Simulation summary

SCAN gives Cu2PtCo (P4mm, no. 99) a net moment of 0.52 μB per atom.
MACE-MPA-0 (machine-learned potential) predicts that CaCdAsH (P4/mmm) (1 + 1 superlattice) has an energy of formation of -0.34 eV per atom.
r2SCAN predicts that InAlAs2 (P3m1) has a volume of 25.6 Å³ per atom.
LDA gives ScHfN2 (P4/mmm, no. 123) (superlattice period 1 + 1) a volume of 11.0 Å³ per atom.
r2SCAN gives Ni2Co2SiGe3 (Pm, no. 6) (superlattice period 1 + 1) a volume of 12.7 Å³ per atom.
PET-OMat-S (machine-learned potential) gives Co2AgCuSn4 (P2/m) an energy of formation of -0.01 eV per atom.
PBE+D3(BJ) predicts that a 2D slab of MoSe2 has an ionization potential of 5.28 eV.
In experiments on SnO2 (P42/mnm), the shear modulus is 101.7 GPa, the Young's modulus is 263 GPa (298 K), the C11 is 262 GPa (single crystal, ultrasonic pulse superposition), the C12 is 177.2 GPa (cassiterite (rutile structure), 298 K), the C13 is 156 GPa (single crystal, ultrasonic pulse superposition) and the C33 is 449.6 GPa (cassiterite (rutile structure), 298 K). LDA gives cassiterite (SnO2) a shear modulus (Hill average) of 94.55 GPa, a Young's modulus (Hill average) of 244.2 GPa, an elastic constant C11 of 236.0 GPa, an elastic constant C12 of 171.0 GPa, an elastic constant C13 of 138.2 GPa and an elastic constant C33 of 422.1 GPa.
SevenNet-l3i5 (machine-learned potential) predicts that Mo2W2NbTa (Amm2, no. 38) (superlattice period 1 + 1) has an energy of formation of -0.11 eV per atom.
r2SCAN predicts that a sheet of MoTe2 has an ionization potential of 5.01 eV.
LDA predicts that Fe2CoNiB4 (Pm) (2 + 2 superlattice) has a density of states within about 0.4 eV of the Fermi level of 0.617 states/eV per atom, a spin polarisation near the Fermi level of -38.36 % and a largest spin moment on one atom of 0.803 μB.
LDA predicts that Pb4GeCSn2 (P-4m2, no. 115) (superlattice period 3 + 3) has a volume of 28.7 Å³ per atom.
PBEsol gives Co2Pt2CuNi (Pmm2) (1 + 1 superlattice) a net moment of 0.83 μB per atom.
RPBE gives GaScIn2N4 (P3m1, no. 156) (superlattice period 2 + 2) a volume of 15.0 Å³ per atom.
LDA gives a 2D slab of WS2 an energy of formation of -1.00 eV per atom.
r2SCAN gives SrBa3Sb2 (Immm, no. 71) (remark: doubtful: it includes the strain energy of another functional's geometry) an energy of formation of -1.06 eV per atom.
LDA gives PdPtGe2 (Pmn2_1, no. 31) a density of states within about 0.4 eV of the Fermi level of 0.271 states/eV per atom.
r²SCAN+rVV10 gives a sheet of InTe (two layers, turned 180°, Te over In) an ionization potential of 5.30 eV.
Stillinger-Weber (force field) gives HgCdSTe (R3m, no. 160) an elastic constant C44 of 21.16 GPa, a highest zone-centre vibration of the computed cell of 346.9 cm⁻¹, a Poisson's ratio (Hill average) of 0.308, a longitudinal speed of sound in a polycrystal of 3.350 km/s, a transverse speed of sound in a polycrystal of 1.764 km/s and an elastic Debye temperature of 191.1 K.
PBEsol gives Ni4PtPdFe2 (Pmm2, no. 25) (superlattice period 1 + 1) a density of 11.34 g/cm³, a mean distance to the nearest neighbour of 2.502 Å, a lattice constant a of 3.605 Å, a lattice constant b of 3.638 Å, a lattice constant c of 7.232 Å and a mean distance from Pd to its 12 nearest neighbours of 2.594 Å.
PBEsol predicts that CdZnC2O6 (R32, no. 155) (superlattice period 2 + 2) (remark: doubtful) has a hole mass (harmonic mean over directions) of 2.054 m_e.
PBEsol gives NiPdCo (P3m1, no. 156) a lattice constant a of 2.592 Å, a lattice constant c of 6.198 Å, a density of 10.31 g/cm³, a mean distance to the nearest neighbour of 2.471 Å and a mean distance from Pd to its 12 nearest neighbours of 2.608 Å.
PBEsol gives ZnCdPdTi (Pmm2, no. 25) a volume of 16.0 Å³ per atom.
Experimentally, GaP (F-43m) has an electron mass of 0.25 m_e (n-type, cyclotron mass, B along [100], pulsed-field cyclotron resonance). LDA gives 2H-GaP a mean electron mass of 0.17 electron masses.
PBE+D3(BJ) predicts that a 2D slab of HfSeTe (bilayer, 180° twist, Te on top of Hf) (remark: doubtful) has a work function of 4.85 eV.
PBE+D3(BJ) predicts that CdZnSeTe (P-4m2, no. 115) (superlattice period 2 + 2) has a volume of 28.6 Å³ per atom.
LDA predicts that a sheet of ZrCl (two layers, parallel, Cl over Zr) (remark: doubtful) has a density of states within about 0.2 eV of the Fermi level of 0.251 states/eV per atom.
rSCAN predicts that PtPdTe4 (P2/m) (remark: doubtful: it includes the strain energy of another functional's geometry) has an energy of formation of -0.36 eV per atom.
MACE-MPA-0 (machine-learned potential) predicts that Cr4CN3 (Cmmm, no. 65) (remark: not the ground state) has a volume of 8.2 Å³ per atom.
HSE06@PBE predicts that KNaTaNbO6 (R3) (1 + 1 superlattice) has a calculated band gap of 4.07 eV.
optB88-vdW gives a sheet of CaCl2 (two layers, parallel, Cl over Ca) a binding energy of the two layers of 0.254 J/m².
LDA (VWN) predicts that ScLi (P4/mmm, no. 123) (superlattice period 3 + 3) has a density of states within about 0.4 eV of the Fermi level of 1.249 states/eV per atom.